Simulation summary

r2SCAN+rVV10 predicts that rhombohedral Y₂IrNi₃ [R-3m] has an energy of formation of -0.5 eV/atom.
HSE06 predicts that cubic CrAu₃ [Pm-3m] ((001) in-plane biaxial strain of +1%) has a density of states within about 0.2 eV of the Fermi level of 0.245 states/eV per atom, a spin polarisation near the Fermi level of -33.23 % and a largest spin moment on one atom of 4.160 μB.
HSE06 gives cubic Cs₂NaYbCl₆ [Fm-3m] (remark: doubtful: two programs disagree under PBEsol; 4f levels left out) a calculated band gap of 6.8 eV. In experiments on Cs2NaYbCl6 (Fm-3m), the optical gap is 4.12 eV (nanostructure, UV-vis absorption).
r2SCAN+rVV10 gives Hf2FePtSb2 [I-42d] (+2.4% biaxial strain in the (001) plane, other dimensions held) an energy relative to the unstrained cell of 24.43 meV/atom and a mean in-plane stress, positive in tension of 7.817 GPa.
MACE-MPA-0+D3(BJ) (machine-learned potential) gives P8Se11O [P1] an energy of formation of -0.1 eV/atom.
MACE-MPA-0 (machine-learned potential) gives rhombohedral Tl₂PbMo₂O₈ [R-3m] a volume of 19 Å³/atom.
MACE-MPA-0 (machine-learned potential) gives 15R-ZnS [R3m] a volume of 20 Å³/atom. In experiments on ZnS (R3m), the volume is 19.85 Å³/atom (15-layer polytype, diffraction).
PET-MAD-S 1.6 (machine-learned potential) gives rhombohedral CsBiS₂ [R3m] an energy of formation of -0.9 eV/atom.